When NbRb2CsSe3Te (Cm) is calculated with MACE-MPA-0 (machine-learned potential), the θD from the mean sound velocity is 128.8 K.
When Ni9WCr2 (P-3m1) is calculated with AM05 (remark: doubtful: it includes the strain energy of another functional's geometry), the CrNi3–WNi3 mixing energy (Pm-3m endmembers as reference) is -49.88 meV per atom.
We ran r²SCAN+rVV10 on SnBa2I6 (C2/m) and found that its V/N is 45.9 Å³/atom.
We ran PBE0 on Al2In2PSb3 (Pmm2) and found that its calculated direct band gap is 1.597 eV.
When HfCu2MgTe4 (I-42m) (biaxial ε∥ = -1%, (001) plane) is calculated with r²SCAN (remark: doubtful), the static k value is 10.8.
We ran HSE06 on SiGe3 (Imm2) and found that its calculated energy band gap is 0.61 eV.
When PtLaGe3 (I4mm) is calculated with rev-vdW-DF2, the electronic DOS in a window of about ±0.2 eV centered on the Fermi energy is 0.281 states/eV per atom.
We ran PBEsol+DMFT on CuO (I41/a) and found that its largest lasting magnetic moment of any d shell in the paramagnetic regime is 0.058 μ_B and its largest instantaneous d-shell moment m_inst is 0.893 μ_B.
When HfZrCSe (P-6m2) is calculated with LDA, the electronic DOS in a window of about ±0.2 eV centered on the Fermi energy is 0.174 states/eV per atom.
When Ti2HfTe6 (P-31m) (biaxial ε∥ = -2%, (0001) plane) is calculated with r²SCAN+D3(BJ), the V/N is 27.6 Å³/atom.
We ran LDA on Pd2TiZr3 (Amm2) (remark: doubtful: it includes the strain energy of another functional's geometry) and found that its heat of formation is -0.45 eV/atom.
We ran SCAN on Y6InBiO2 (Fm-3m) (+0.5% uniaxial strain along [110]) and found that its calculated energy band gap is 0.00 eV.
We ran PET-MAD-S 1.6 (machine-learned potential) on Cu4AgCa (F-43m) and found that its V/N is 14.9 Å³/atom.
When Zn3MgS2Te2 (R3m) (in the unit cell of CdZn3S2Te2) is calculated with HSE06, the calculated energy band gap is 1.39 eV.
We ran EAM (force field) on Ni5Mo (Cmmm) and found that its minimum optical phonon frequency ω_min at the Γ point (imaginary modes negative) is 164.7 cm⁻¹.
We ran PBEsol on Zn2CdS3 (I-4m2) and found that its conduction-band effective mass is 0.15 m_0.
We ran PBEsol on AlZnBa2 (R3m) and found that its heat of formation is -0.14 eV/atom.
When HfNb2Mo3 (Amm2) (on the lattice of TiNb2Mo3) is calculated with HSE12s, the electronic DOS in a window of about ±0.2 eV centered on the Fermi energy is 0.756 states/eV per atom.
When GeSe2O6 (P21/c) is calculated with r²SCAN, the static k value is 7.4.
When FrRbTiCl6 (F-43m) is calculated with HSE06, the minimum optical phonon frequency ω_min at the Γ point (imaginary modes negative) is 34.98 cm⁻¹.
When Ta2GeSi3 (C2) is calculated with HSE06, the calculated energy band gap is 0.00 eV. Experiment gives TaGe0.5Si1.5 (alloy) a band gap of 0 eV (metallic, no gap).
When Li3UO4 (I4/mmm) (+3% uniaxial strain along [100], other dimensions held) is calculated with PET-OMat-S (machine-learned potential) (remark: without LO-TO splitting), the highest optical phonon frequency at Γ is 597 cm⁻¹.
We ran PBEsol on SnGeSTe (Pm) (biaxial ε∥ = +1%, (100) plane) and found that its minimum optical phonon frequency ω_min at the Γ point (imaginary modes negative) is 54.24 cm⁻¹.
We ran LDA on B2Cl3I3 (P-6) (P = 1.5 GPa) and found that its V/N is 27.3 Å³/atom.
When NaSbSe2 (R-3m) (biaxial ε∥ = +1.5%, (11-20) plane) is calculated with HSE06 (remark: without LO-TO splitting), the highest optical phonon frequency at Γ is 194 cm⁻¹.
When RhNb3 (Pm-3n) (uniaxial [110] strain of -0.5%) is calculated with r²SCAN, the V/N is 17.0 Å³/atom. In experiments on unstrained RhNb3 (Pm-3n), the volume is 16.73 Å³/atom (diffraction).
We ran PBEsol on Mo3Nb3N4 (P4mm) and found that its heat of formation is -0.88 eV/atom.
When FeV3 (Pm-3n) is calculated with PBEsol (remark: without LO-TO splitting), the highest optical phonon frequency at Γ is 368 cm⁻¹.
When ScYC (P2/m) (ε = +2.4% along [010], all other strain components zero) is calculated with PET-OMat-S (machine-learned potential) (remark: without LO-TO splitting), the highest optical phonon frequency at Γ is 502 cm⁻¹.
When CsSbCl6 (R-3) (+1.2% biaxial strain in the (0001) plane) is calculated with HSE06, the calculated energy band gap is 3.32 eV.
When TiAl2 (Cmcm) (on the lattice of MoAl2) is calculated with HSE06, the electronic DOS in a window of about ±0.2 eV centered on the Fermi energy is 0.459 states/eV per atom.
When NbYO4 (P2/c) (uniaxial [100] strain of +1.2%) is calculated with CHGNet 0.3.0 (machine-learned potential), the V/N is 12.7 Å³/atom. In experiments on unstrained NbYO4 (C2/c), the volume is 12.36 Å³/atom (diffraction).